Calculated properties

crystal; space group; system; method; remark; result; lab value
tetragonal LaAlCO; P4/nmm; -; HSE06; -; computed minimum direct band gap 2.19 eV; -
orthorhombic Rb2Co2O5; Cccm; -; r2SCAN; -; net magnetic moment μ 0.0 μ_B/atom; -
tetragonal Rb2TeI4Cl2; I4/mmm; -; r2SCAN; -; "density ρ 3.99 g cm⁻³; energy above the lowest-energy combination of other phases 21 meV/atom; energy of cohesion 2.34 eV/atom"; -
hexagonal diplatinum silicide; -; -; r2SCAN; -; "modulus of rigidity (G) 30 GPa; Young's modulus 87 GPa"; -
half-Heusler LiMgP; F-43m; -; HSE06; -; computed band gap 2.2 eV; band gap 2.3 eV (cubic MgAgAs type (C1b, half-Heusler), powder, 300 K, UV-Vis diffuse reflectance)
Li4CuF6; C2/m; -; r2SCAN; -; heat of formation -2.8 eV/atom; -
KNbSe3; Pna21; -; r2SCAN; -; average volume per atom 28 Å^3/atom; -
rhombohedral (H3O)2Sr(SO4)2; R-3c; -; r²SCAN+rVV10; -; net magnetic moment μ 0.0 μ_B/atom; -
WOBr4; I4; -; G0W0 from r²SCAN; -; "lowest direct E_g^QP (G0W0 from r2SCAN) 2.20 eV; offset of the smallest direct gap above the band gap in G0W0 starting from r2SCAN 0.00 eV"; -
Zn2Ni3OsO8; R-3m; -; r2SCAN; the magnetic order is undecided; net magnetic moment μ 0.0 μ_B/atom; -
NiAs-type manganous oxide; -; -; HSE06; -; net magnetic moment μ 0.0 μ_B/atom; -
Ta3Co2Ni4Ga3; I4/mmm; no spin; r2SCAN; -; "density ρ 11.86 g cm⁻³; energy of cohesion 5.34 eV/atom; DOS(E_F) 0.948 per eV per atom"; -